With DFT-PBEsol, we obtain for MgCdZnO3 (P3m1) (+1% biaxial strain in the (0001) plane, other dimensions held) (remark: without LO-TO splitting) a highest phonon wavenumber at q = 0 (without LO–TO splitting) of 593 cm^-1.
With DFT-r2SCAN, we obtain for monoclinic GaCoNa2O4 (No. 12) (+2.4% uniaxial strain along [010]) (remark: without LO-TO splitting) a highest phonon wavenumber at q = 0 (without LO–TO splitting) of 585 cm^-1.
Calculations on trigonal C2Si (No. 156) (-2.4% biaxial strain in the (0001) plane) with DFT-PBE (remark: without LO-TO splitting) yield a highest phonon wavenumber at q = 0 (without LO–TO splitting) of 1119 cm^-1.
With PET-OMat-S (machine-learned potential), we obtain for La2FeAlO6 (P4/mmm) (remark: without LO-TO splitting) a highest phonon wavenumber at q = 0 (without LO–TO splitting) of 679 cm^-1.
With DFT (LDA), we obtain for tetragonal ZrHfSi2O8 (No. 119) (+1.5% biaxial strain in the (001) plane) (remark: without LO-TO splitting) a highest phonon wavenumber at q = 0 (without LO–TO splitting) of 1006 cm^-1. In the lab, unstrained ZrHfSi2O8 (alloy, I41/amd) shows a highest zone-centre phonon of 1014 cm⁻¹ (Raman spectroscopy).
With DFT-PBEsol, we obtain for InAlPSb (Pmm2) (+1.2% uniaxial strain along [001]) (remark: without LO-TO splitting) a highest phonon wavenumber at q = 0 (without LO–TO splitting) of 365 cm^-1.
Calculations on HfSnS2Se2 (P3m1) (at 1 GPa) with optB88-vdW (remark: without LO-TO splitting) yield a highest phonon wavenumber at q = 0 (without LO–TO splitting) of 319 cm^-1.
Calculations on TaVO4 (Cmmm) with DFT-PBE (remark: without LO-TO splitting) yield a highest phonon wavenumber at q = 0 (without LO–TO splitting) of 694 cm^-1.